BiMgS2Cl [C2/m] by HSE06 → theoretical VBM–CBM gap 3.1 eV
MgCdGeCl6 [P4_2nm] by HSE06 → theoretical VBM–CBM gap 4.3 eV
LaZnFeSnO6 [Pc] by r²SCAN+U → theoretical VBM–CBM gap 2.9 eV
PbSiO3 [P2/c] by HSE06 → theoretical VBM–CBM gap 4.2 eV
NiPd2Cu2 [C2/m] by r²SCAN → theoretical VBM–CBM gap 0.0 eV
C12H12CoN10O10S2 [P-1] by HSE06 → theoretical VBM–CBM gap 4.2 eV
SrRh2GeSi [P4/nmm] by HSE06 → theoretical VBM–CBM gap 0.0 eV
LaCu2Zn [R3m] by r²SCAN → theoretical VBM–CBM gap 0.0 eV
TlAgUTe3 [Cmcm] by HSE06 → theoretical VBM–CBM gap 1.4 eV
Cs2TlInBr6 [Fm-3m] by r²SCAN+rVV10 → theoretical VBM–CBM gap 1.9 eV
lanthanum(III) molybdate [C2/c] by r²SCAN → theoretical VBM–CBM gap 4.0 eV; vs lab value: band gap = 3.6 eV (crystalline La2Mo3O12 with isolated MoO4 tetrahedra, powder, diffuse reflectance)
C16H8Br6IS12 [P-1] by r²SCAN+rVV10 → theoretical VBM–CBM gap 0.0 eV
CaTiSi2O7 [C2] by HSE06 → theoretical VBM–CBM gap 4.9 eV
Y4PtIn [F-43m] by r²SCAN → theoretical VBM–CBM gap 0.0 eV
CsK2HgF6 [P2_1/c] by HSE06 → theoretical VBM–CBM gap 1.7 eV
C3H3LiMnO6 [P2_13] by r²SCAN+U+rVV10 → theoretical VBM–CBM gap 3.7 eV